Q: What does GFN1-xTB (tight binding) give for In$_3$GaN$_3$As [Pm, #6] (under uniaxial strain of -1.2% in the [100] direction)?
A: The average volume per atom is 17.9 Å³ per atom.

Q: What does PET-OMat-S (machine-learned potential) give for CuPt-type In$_{0.5}$Ga$_{0.5}$P?
A: The lowest zone-center optical phonon frequency (negative if imaginary) is 57.21 cm⁻¹.

Q: What does PET-OMat-S (machine-learned potential) give for Co2Ni2SiGe [P3m1]?
A: The average volume per atom is 11.2 Å³ per atom.

Task: estimate the HSE06@PBE result for Zr$_2$GeSiO$_8$ [I-4, #82] (under uniaxial strain of +1.6% in the [100] direction).
Answer: computed energy band gap 5.91 eV

Q: What does PET-OMAD-S (machine-learned potential) give for TiSiC$_2$ [R3m, #160] (under uniaxial strain of +0.8% in the [0001] direction)?
A: The average volume per atom is 11.7 Å³ per atom.

Q: What does DFT (r2SCAN) give for YLuSi$_2$O$_7$ [C2, #5] (under uniaxial strain of +0.8% in the [001] direction)?
A: The computed min. direct gap is 5.388 eV.

Task: estimate the DFT-PBEsol result for orthorhombic nickel monogermanide [Pnma, #62] ((001) in-plane biaxial strain of +1%).
Answer: electronic DOS in a window of about ±0.2 eV centered on the Fermi energy 0.288 states/eV per atom, strain-induced change in total energy 1.841 meV atom⁻¹ and mean in-plane stress σ$_∥$ (positive = tensile) 2.268 GPa

Task: estimate the CHGNet 0.3.0 (machine-learned potential) result for V$_2$RuFe [P4/mmm, #123].
Answer: average volume per atom 12.8 Å³ per atom

Q: What does DFT (LDA) give for Fe (elemental iron) [I4/mmm, #139]?
A: The electronic DOS in a window of about ±0.4 eV centered on the Fermi energy is 1.409 states/eV per atom and the highest spin magnetic moment among all atomic sites is 1.308 Bohr magnetons.
In the lab, Fe (γ (fcc)) shows an ordered moment of 0.7 μB (for Fe, precipitates in fcc copper, 1.5-4.6 K, neutron diffraction).

Task: estimate the DFT-PBEsol result for In4GaAlP6 [Cm] (+3.38% shear strain between [001] and [010]).
Answer: strain-induced change in total energy 2.072 meV atom⁻¹ and shear stress component 0.833 GPa

Task: estimate the DFT-PBEsol result for CuPt-ordered InAs$_{0.5}$Sb$_{0.5}$ [R3m, #160] ((11-20) in-plane biaxial strain of +1.6%).
Answer: perpendicular strain ε$_⊥$ along the (11-20) normal -1.116 %

Task: estimate the vdW-DF-cx result for InAl$_2$As$_2$Sb [P3m1, #156].
Answer: average volume per atom 27.4 Å³ per atom

Task: estimate the DFT-PBE result for AgCrMn3O8 [C2/m] (remark: doubtful: it includes the strain energy of another functional's geometry).
Answer: E$_f$ -1.58 eV/atom

Task: estimate the DFT-PBE result for KRuO4 [I41/a].
Answer: a-axis length 5.742 Å, lattice parameter c 13.06 Å, density 3.150 g/cm3 and avg. NN distance r$_{NN}$ 1.926 Å
Experimentally, it has a = 5.61, c = 12.99 Å (scheelite) and a density of 3.32 g/cm³.

Task: estimate the PBE+D3(BJ) result for orthorhombic Ag2SO4 [Fddd] (remark: without LO-TO splitting).
Answer: maximum zone-center phonon frequency (no LO-TO splitting) 1020 cm⁻¹

Task: estimate the DFT (LDA) result for sphalerite (zinc(II) sulfide).
Answer: average volume per atom 18.7 Å³ per atom
When it is measured, the volume is 20.51 Å³/atom (diffraction).

Task: estimate the DFT-PBE result for MgZnW$_2$O$_8$ [P2, #3] ((001) in-plane biaxial strain of -1%).
Answer: computed min. direct gap 3.116 eV

Q: What does DFT (r2SCAN) give for TiSn4S8Se2 [P3m1] (remark: doubtful: it includes the strain energy of another functional's geometry)?
A: The E$_f$ is -0.66 eV/atom.

Q: What does GLLB-SC give for BaSrTi$_2$O$_6$ (BST 50/50) [I4mm, #107]?
A: The electron effective mass m* is 0.78 mₑ.

Q: What does PBE+D3(BJ) give for WMo2VTe8 [Pm] (+1.2% biaxial strain in the (001) plane)?
A: The electronic DOS in a window of about ±0.4 eV centered on the Fermi energy is 0.374 states/eV per atom, the strain-induced change in total energy is 3.341 meV atom⁻¹ and the mean in-plane stress σ$_∥$ (positive = tensile) is 1.871 GPa.

Task: estimate the DFT (LDA) result for BaTiO$_3$ (barium titanium oxide) [Amm2, #38] (at a pressure of 5 GPa).
Answer: computed energy band gap 1.92 eV
As measured, BaTiO3 (P4mm) at ambient pressure has a band gap of 3.3 eV.

Task: estimate the DFT-PBE result for PbSnSeTe [R3m, #160].
Answer: average volume per atom 31.5 Å³ per atom

Q: What does PET-OMat-S (machine-learned potential) give for Zr$_2$GeSiS$_2$ [P-4m2, #115]?
A: The elastic stiffness coefficient c$_{44}$ is 80.63 GPa, the Hill-averaged Poisson ratio is 0.214, the polycrystalline longitudinal elastic wave velocity v$_l$ is 6.515 km/s, the aggregate shear-wave velocity V$_S$ is 3.929 km/s and the Θ$_D$ (elastic) is 498.1 K.

Q: What does DFT-PBEsol give for BaCaSn$_2$O$_6$ [P4/mmm, #123]?
A: The E$_f$ is -2.23 eV/atom.

Task: estimate the MACE-MPA-0 (machine-learned potential) result for T′-La$_2$PdO$_4$.
Answer: average volume per atom 15.3 Å³ per atom
Measurements on it find a volume of 14.82 Å³/atom (diffraction).

Q: What does DFT-PBEsol give for Mn$_4$GaAlB$_4$ [C2/m, #12] ((010) in-plane biaxial strain of +1.5%)?
A: The electronic DOS in a window of about ±0.2 eV centered on the Fermi energy is 0.592 states/eV per atom, the spin polarization near E$_F$ is 21.33 % and the highest spin magnetic moment among all atomic sites is 0.502 Bohr magnetons.

Task: estimate the DFT-PBE result for Na$_2$CaOF$_2$ [P4/mmm, #123] ((001) in-plane biaxial strain of +1%).
Answer: strain-induced change in total energy 0.954 meV atom⁻¹ and mean in-plane stress σ$_∥$ (positive = tensile) 0.847 GPa

Q: What does DFT (r2SCAN) give for BeSc$_2$P$_2$Te [P-6m2, #187] (using the BeSc$_2$P$_2$Se cell parameters)?
A: The lowest zone-center optical phonon frequency (negative if imaginary) is 71.21 cm⁻¹.

Task: estimate the HSE06@PBE result for Rb2FBr [P4/mbm] (at 2 GPa).
Answer: computed energy band gap 5.11 eV

Q: What does DFT-PBE give for BiMnO$_3$ (bismuth manganese trioxide) [P4mm, #99]?
A: The magnetic moment per atom is 0.00 μ_B/atom.
Experimentally, BiMnO3 (monoclinic distorted perovskite, C2/c) has a saturation moment per atom of 0.784 μB (magnetization).

Q: What does DFT-PBEsol give for La2YAl3O9 [Cmmm] (+0.8% biaxial strain in the (001) plane)?
A: The a-axis length is 5.335 Å, the cell length b is 15.99 Å, the lattice parameter c is 3.719 Å, the density is 6.194 g/cm3, the avg. NN distance r$_{NN}$ is 2.024 Å and the minimum first-shell distance around Al is 1.859 Å.

Q: What does PBE+D3 give for zinc blende indium(III) arsenide [F-43m, #216] ((001) in-plane biaxial strain of +2%)?
A: The lowest zone-center optical phonon frequency (negative if imaginary) is 200.0 cm⁻¹.